Computed values

crystal	space group	case	functional	remark	result	expt.
LiCuIn2Se4	I-4	-	HSE06 hybrid DFT	-	computed direct gap Eg^dir 1.53 eV; computed energy gap including spin-orbit interaction 1.44 eV	LiCuIn2Se4 (alloy, I-42d): band gap 1.5 eV
orthorhombic PrFe2GeC	Cmcm, #63	-	r2SCAN meta-GGA	4f moments left out	net spin moment 0.0 μB per atom	-
hexagonal Ba3MgTa2O9 (barium magnesium tantalate)	P6_3/mmc, #194	-	r2SCAN meta-GGA	-	ρ 7.30 g/cm^3; decomposition energy ΔEd (compound minus competing phases) 29 meV per atom; cohesive energy (E_coh) 6.57 eV/atom	Ba3MgTa2O9 (hexagonal perovskite, P-3m1): density 7.637 g/cm³ (ceramic, X-ray density)
orthorhombic Sc3InS	Pnma, #62	-	r2SCAN+rVV10	-	elongation of the Wulff shape 1.13; flatness of the equilibrium crystal habit 1.02; fractional area of the dominant set of symmetry-equivalent faces on the Wulff polyhedron 33 %; area-averaged γ of the equilibrium crystal shape (ECS) 1.30 J/m²; formation energy of a 5 nm nanoparticle -0.932 eV/atom; sphericity of the Wulff shape 0.94	-
orthorhombic silver indium sulfide(210)	-	-	r2SCAN meta-GGA	-	surface formation energy 0.5 J/m²	-
ScPtAl	Pnma	(100) surface	r2SCAN meta-GGA	-	work function Φ 3.0 eV	-
rhombohedral HfTaC2(10-14)	R-3m, #166	-	r2SCAN meta-GGA	-	adsorption energy E_ads of O at the r2SCAN level 0.097 eV	-
Hf3NiC	Cmcm	(023) surface, no spin	r2SCAN meta-GGA	-	surface formation energy 2.3 J/m²	-